Simulation summary

At the DFT (LDA) level, Pb on the Ga site in In5GaSe3S3 (P3m1, trigonal) (1 in every 4 substituted) (remark: doubtful) shows a net spin magnetic moment per cell of 0.233 μB and a maximum site-projected spin moment of 0.033 μB.
According to DFT-r2SCAN, Zr5CuSb3 (P63/mcm, hexagonal) has a lattice parameter a of 8.614 angstrom and a c-axis length of 5.819 angstrom. In experiments on Zr5CuSb3 (P63/mcm), a = 8.526, c = 5.786 Å (Hf5Sn3Cu type).
At the DFT-HSE06 level, a neutral Pd-site vacancy in ScPtPd2 (P4/mmm, tetragonal) (supercell size: 32 atoms) shows a density of states N(E) averaged over approximately EF ± 0.4 eV of 0.432 states/eV per atom.
At the DD-r2SCANH level, Cr on the Cu site in delafossite CuGaO2 (R-3m, rhombohedral) (dopant: Cr, 25%) shows a computed maximum bandgap in the neighbourhood of the Fermi energy of 1.055 eV, a computed E_LUMO − E_HOMO of 1.055 eV, a net spin magnetic moment per cell of 5 μB and a maximum site-projected spin moment of 3.450 μB. When undoped CuGaO2 (R-3m) is measured, the band gap is 2.55 eV (powder, optical absorption).
At the MVS level, ordered TiPtSe3.5Te0.5 (Pm, monoclinic) shows a density of states N(E) averaged over approximately EF ± 0.4 eV of 0.319 states/eV per atom.
According to SOGGA, a neutral Pt-site vacancy in Pt3Cu5 (R-3m, rhombohedral) (supercell size: 32 atoms) has a density of states N(E) averaged over approximately EF ± 0.4 eV of 0.556 states/eV per atom.
According to rVV10, a neutral Mo-site vacancy (next to 5 S and 1 Se) in ordered MoReS3.5Se0.5 (Pm, monoclinic) (supercell size: 24 atoms) has a density of states N(E) averaged over approximately EF ± 0.4 eV of 0.558 states/eV per atom.
At the DFT-HSE06 level, a neutral N-site vacancy (site 2 of 3) in HfTi5C3N3 (P4mm, tetragonal) (48-site supercell, all Δμ = 0 relative to the elemental phases) (remark: doubtful: it includes the strain energy of another functional's geometry) shows a defect formation energy of 2.7 eV.
At the DFT-r2SCAN level, Hf4NbC5 (100) (I4/m, tetragonal) (slab thickness = 10.8 Å) shows a ⟨dNN⟩ of 2.203 angstrom, a geometric slab thickness excluding atomic radii of 10.19 angstrom and a minimum nearest-neighbour distance of 2.069 angstrom.
At the BEEF-vdW level, Li on the W site in 2H-WSe2 (1 in every 18 substituted) (remark: doubtful: it includes the strain energy of another functional's geometry) shows a substitution energy E_sub of 2.7 eV.
At the DFT-PBEsol level, ZrFe4Ge2 (P42/mnm, tetragonal) shows an E_form of -0.4 eV atom⁻¹.
At the r2SCAN+rVV10 level, a neutral Nb-on-Ga antisite in Nb6PdGa (Pm-3) (32-atom cell, from the pure elements) shows a defect formation energy of 0.6 eV.
According to DFT-r2SCAN, Zr substituting for Bi in Ba2BiTaO6 (R-3) (1 in 4) has a lattice parameter a of 6.028 angstrom, a c-axis length of 14.67 angstrom, a mean distance between the dopant and its 6 nearest neighbours of 2.178 angstrom and a per-atom volume change ΔV/V0 of -2.475 %.
According to DFT-r2SCAN, Hf2Ni (101) (I4/mcm, tetragonal) (slab thickness = 10.0 Å) has a ⟨dNN⟩ of 2.605 angstrom, a geometric slab thickness excluding atomic radii of 8.560 angstrom and a minimum nearest-neighbour distance of 2.513 angstrom.
At the r2SCAN-L level, In on the Mg site in antiperovskite MgCo3C (dopant: In, 12.5%) shows a density of states N(E) averaged over approximately EF ± 0.4 eV of 0.721 states/eV per atom, a spin polarisation in the vicinity of the Fermi level of -13.68 %, a net spin magnetic moment per cell of 9.229 μB and a maximum site-projected spin moment of 0.497 μB.
At the DFT (LDA) level, As on the Se site (site 2 of 3) in ordered CsLaS0.5Se1.5 (P3m1, trigonal) (dopant: As, 8.33%) shows a net spin magnetic moment per cell of 1 μB and a maximum site-projected spin moment of 0.233 μB.